Computed values

| compound | space group | system | expt. | method | calculated VBM–CBM gap [eV] |
|---|---|---|---|---|---|
| Ca2AlF8 | C2/m | +1.5% shear strain between [100] and [010] | - | hybrid DFT (HSE06) | 0.0 |
| Zr8Co2NiPd | P422 | - | - | hybrid DFT (HSE06) | 0.0 |
| La2AlIn3Te6 | Cm | - | - | hybrid DFT (HSE06) | 0.0 |
| Co2WSi6 | C222 | - | - | DFT (PBEsol) | 0.0 |
| TaMo2SiC4 | P3m1 | - | - | LAK | 0.0 |
| CoPS | Pmn21 | +1% uniaxial strain along [100] | unstrained CoPS (pyrite-type derivative, tetragonal): band gap 0.4 eV (298 K) | revTPSS | 0.2 |
| Mg2RuGa3 | R-3m | -3% biaxial strain in the (0001) plane, other dimensions held | - | hybrid DFT (HSE06) | 0.0 |
| NiGe2 | Pnnm | on the lattice of PtGe2 | - | hybrid DFT (HSE06) | 0.0 |
| Zn3WN4 | I-42m | -1% biaxial strain in the (100) plane | unstrained Zn3WN4 (Pmn21): band gap 4.0 eV (powder, diffuse reflectance) | DFT (r2SCAN) | 2.4 |
| Y2InGaN4 | Amm2 | - | - | PBEsol0 | 2.2 |
| β-ZrSi | - | +3% biaxial strain in the (010) plane | unstrained ZrSi (phase not stated): band gap 0 eV (metallic, no gap) | hybrid DFT (HSE06) | 0.0 |
| ZnSe | Fm-3m | - | ZnSe (cubic, F-43m): band gap 2.67 eV (300 K) | HSE03 | 0.0 |
| MgSnN2 | I-42d | - | MgSnN2 (alloy, Fm-3m): band gap 2.3 eV | mBEEF | 1.5 |
| CaV2O6 | C2/m | - | - | hybrid DFT (HSE06) | 4.5 |
| Zn2As2O7 | C2/c | - | - | hybrid DFT (HSE06) | 4.2 |
| MgLaNO | Pmc21 | - | - | DD-r²SCANH | 2.6 |